Mn3AgAs (P-4m2)
functional: MS1
heat of formation: 0.20 eV per atom

gallium scandium aluminum oxide (Ga₆ScAlO₁₂) (#148)
functional: r²SCAN
heat of formation: -2.37 eV per atom

chalcostibite CuSbS₂
functional: PET-MAD-S 1.6 (machine-learned potential)
heat of formation: -0.34 eV per atom
lab value: formation enthalpy = -0.3288 eV/atom (powder, 298 K, EMF with a Cu+ solid electrolyte)

HgAlSCl (P3m1)
functional: rVV10
heat of formation: -1.06 eV per atom

CaAuAg (Imma)
functional: rev-vdW-DF2
remark: doubtful: it includes the strain energy of another functional's geometry
heat of formation: -0.48 eV per atom

ReSn₂S₂Se₄ (#156)
functional: rVV10
heat of formation: -0.21 eV per atom

AgZr4InC2 (P-6m2)
functional: OFR2
heat of formation: -0.68 eV per atom

lithium yttrium selenide (LiYSe₂) (#164)
functional: r²SCAN
heat of formation: -1.95 eV per atom

GeN (#58)
functional: PBEsol
remark: doubtful: two programs disagree under PBEsol
heat of formation: -0.04 eV per atom

mercury zinc cadmium telluride (HgZn₂CdTe₄) (#6)
functional: PET-OMAD-S (machine-learned potential)
heat of formation: -0.32 eV per atom

WRuRhPt intermetallic (#47)
functional: PET-OMAD-S (machine-learned potential)
heat of formation: -0.20 eV per atom

copper aluminum indium oxide (CuAl₄InO₈) (#160)
functional: PBEsol
heat of formation: -2.38 eV per atom

CaZrH6 (Fm-3m)
functional: PBEsol
heat of formation: 0.04 eV per atom

Al₄In₃Ga intermetallic (#123)
functional: PBEsol
heat of formation: 0.13 eV per atom

Pd₂Te₂SeS (#6)
functional: r²SCAN
heat of formation: -0.30 eV per atom

NaBeAs (P-6m2)
functional: LDA
heat of formation: -0.37 eV per atom